Calculated properties

| crystal | symmetry | system | theory | remark | volume [Å³ per atom] | measured |
|---|---|---|---|---|---|---|
| hexagonal BiTeCl | P63mc | -0.75% uniaxial strain parallel to [0001] | rVV10 | - | 33.5 | - |
| MgZnO2 | P-4m2 | - | SevenNet-l3i5 (machine-learned potential) | - | 12.3 | - |
| orthorhombic AlB3N4 | Imm2 | - | optB88-vdW | - | 10.5 | - |
| trigonal ordered AlP0.25As0.75 | P3m1 | - | GFN1-xTB (tight binding) | - | 21.5 | - |
| AgBSi | P63/mmc | at 5 GPa | PET-OMAD-S (machine-learned potential) | - | 13.3 | - |
| Cd4SSe2Te | C2/m | - | PET-OMAD-S (machine-learned potential) | - | 22.9 | - |
| body-centered cubic Ta | - | - | revTPSS | - | 17.7 | volume 18.01 Å³/atom (diffraction) |
| CdZnS2 | P3m1 | +2% uniaxial strain along [0001] | Stillinger-Weber (force field) | - | 22.4 | - |
| cubic PtAu | Pm-3m | - | SevenNet-l3i5 (machine-learned potential) | - | 16.9 | - |
| trigonal Sr3HfTi2O9 | P-3m1 | - | r²SCAN | - | 12.6 | - |
| tetragonal Fe2PdNi | P4/mmm | - | EAM (force field) | - | 12.5 | - |
| rhombohedral YSc3GaN5 | R3m | - | r²SCAN | - | 11.6 | - |
| rhombohedral LaBiFe2O6 | R32 | - | PBEsol | - | 11.2 | - |
| tetragonal TiSi3O8 | I-42d | I212121 ordering | PBEsol | - | 18.6 | - |
| rhombohedral ordered Sn0.2Ge0.8Se | R3m | - | rSCAN | doubtful: it relaxed to a cell whose proportions differ from the given one's by over 8% | 24.6 | - |
| cubic Ag2O | Pn-3m | -2.4% biaxial strain in the (001) plane | PBE+D3(BJ) | - | 17.9 | unstrained Ag2O (Pn-3m): volume 17.98 Å³/atom (diffraction) |
| tetragonal Pt5InP | P4/mmm | (110) plane strained biaxially by -1% | PBE | - | 15.9 | - |
| trigonal Pb2TiNbSe6 | P-3m1 | - | PBE | - | 26.0 | - |
| orthorhombic CdZnGeO4 | Imma | - | PBEsol | - | 11.5 | - |
| Si-XII | - | +0.5% uniaxial strain parallel to [0001] | SCC-DFTB (tight binding) | - | 18.2 | unstrained Si (Fd-3m): volume 20.02 Å³/atom (300 K, diffraction) |
| orthorhombic NaYCrO4 | Pbcm | - | PBE+U | - | 12.3 | - |
| tetragonal Cu2PF | P-4m2 | - | PBE+D3(BJ) | doubtful: it relaxed to a cell whose proportions differ from the given one's by over 8% | 13.6 | - |
| cubic PdNiAuZn | F-43m | - | PBEsol | - | 13.7 | - |
| hexagonal TiOsP | P-62m | (10-10) plane strained biaxially by -3% | r²SCAN | - | 13.4 | - |